Formula; Space group; Case; observed; Theory; Remark; Result
tetragonal SbScZn2; I4/mmm, no. 139; at the lattice parameters of ScAu2Sb; -; HISS; -; "density of states within about 0.2 eV of the Fermi level 0.519 states/eV per atom; mean Fermi velocity 7.511 10⁵ m/s"
tetragonal Pt4Ta3; I4/mmm, no. 139; -; -; HSE06; -; volume 16.4 Å³/atom
tetragonal yttrium orthovanadate (YVO4); I41/amd, no. 141; biaxially strained by -3% in the (001) plane; -; PBEsol+U; -; "energy relative to the unstrained cell 20.35 meV/atom; mean in-plane stress, positive in tension -8.697 GPa"
orthorhombic Br5ClK2V2; Amm2, no. 38; -; -; HISS; not the ground state; mean electron mass 0.51 m_e
monoclinic GePt3Si2; Cm, no. 8; at the lattice parameters of Pt3PdSi2; -; optB86b-vdW; -; density of states within about 0.2 eV of the Fermi level 0.371 states/eV per atom
body-centered cubic potassium; -; biaxially strained by -1% in the (001) plane; "unstrained K (Im-3m): resistivity 7.14 μΩ cm (298 K), electron–phonon coupling constant 0.13 (empirical, from tunnelling, Tc and specific heat); unstrained K (bcc, Im-3m): resistivity 6.3 μΩ cm (273 K, limit for highest purity, annealed)"; PBEsol; -; "resistivity from phonons at 300 K (in the basal plane) 5.811 μΩ cm; resistivity from phonons at 300 K (along c) 5.749 μΩ cm; electron-phonon coupling constant λ 0.130; electrons' mean free path at 300 K 37.86 nm"
rhombohedral Cu3Si2; R-3m, no. 166; -; -; r²SCAN; -; "lattice constant a 2.681 Å; lattice constant c 29.39 Å; density 6.719 g/cm³; mean distance to the nearest neighbour 2.467 Å"
hexagonal Se2SnTa; P-6m2, no. 187; [1-100] axis strained uniaxially by -2.25%; -; rev-vdW-DF2; without LO-TO splitting; top optical phonon 278 cm-1
cubic CdMg3Te4; P-43m, no. 215; [111] axis strained uniaxially by -1.5%; CdMg3Te4 (alloy, F-43m): band gap 2.8 eV (film); HSE06; -; theoretical band gap 2.64 eV
trigonal As3B2Ga; P3m1, no. 156; -; -; r²SCAN; -; "lowest optical phonon at the zone centre (negative if imaginary) 78.61 cm⁻¹; mean lattice thermal conductivity at 300 K 65.80 W/(m K); lattice thermal conductivity across the c axis at 300 K 79.77 W/(m K); mean lattice thermal conductivity at 300 K with a single isotope of each element 67.97 W/(m K)"
cubic Mo2RuTi; F-43m, no. 216; at 9 GPa; -; HSE06; -; mean Fermi velocity 4.377 10⁵ m/s
monoclinic HgI3; C2, no. 5; -; -; PET-OMat-S (machine-learned potential); doubtful: it relaxed to a cell whose proportions differ from the given one's by over 8%; volume 53.2 Å³/atom
trigonal AgF6GaSn; P3, no. 143; biaxially strained by +1.5% in the (0001) plane; -; HSE06; -; theoretical smallest direct gap 5.205 eV
orthorhombic BaMg2O3; Immm, no. 71; -; -; HSE06; -; theoretical band gap 4.75 eV
orthorhombic Al2Fe3GaNi3Ta3; Imm2, no. 44; -; -; SevenNet-0 (machine-learned potential); -; energy of formation -0.45 eV/atom
hexagonal BaSnZn; P63/mmc, no. 194; -; -; PBEsol; doubtful; phonon-limited resistivity at 300 K 67.3 μΩ cm
monoclinic CGe4Si3; Pm, no. 6; -; -; PET-OMat-S (machine-learned potential); -; volume 19.0 Å³/atom
orthorhombic Al2AsGa2Sb3; Pmm2, no. 25; -; -; PET-OMat-S (machine-learned potential); without LO-TO splitting; top optical phonon 336 cm-1
HfCoPt2; P4/mmm; -; -; r²SCAN; -; "lattice constant a 3.909 Å; lattice constant c 3.944 Å; density 17.29 g/cm³; mean distance to the nearest neighbour 2.764 Å; mean distance from Co to its 12 nearest neighbours 2.772 Å"
trigonal Al3CoCuNi; P3m1, no. 156; biaxially strained by -1.6% in the (11-20) plane; -; PBEsol; -; volume 11.7 Å³/atom
orthorhombic O7Si2SrTi; Cmcm, no. 63; -; -; r2SCAN+D3(BJ); without LO-TO splitting; top optical phonon 1260 cm-1
tetragonal Al2AsSb; P-4m2, no. 115; -; -; r²SCAN; -; "lowest optical phonon at the zone centre (negative if imaginary) 86.33 cm⁻¹; mean lattice thermal conductivity at 300 K 54.29 W/(m K); lattice thermal conductivity across the c axis at 300 K 56.85 W/(m K); lattice thermal conductivity along the c axis at 300 K 49.18 W/(m K); mean lattice thermal conductivity at 300 K with a single isotope of each element 55.78 W/(m K)"
orthorhombic Al2Mn3Ti6Tl; Cmmm, no. 65; -; -; PET-OMat-S (machine-learned potential); -; lowest optical phonon at the zone centre (negative if imaginary) 93.01 cm⁻¹
monoclinic B4LuY3; Cm, no. 8; biaxially strained by +0.8% in the (001) plane; -; MACE-MPA-0 (machine-learned potential); -; lowest optical phonon at the zone centre (negative if imaginary) 80.70 cm⁻¹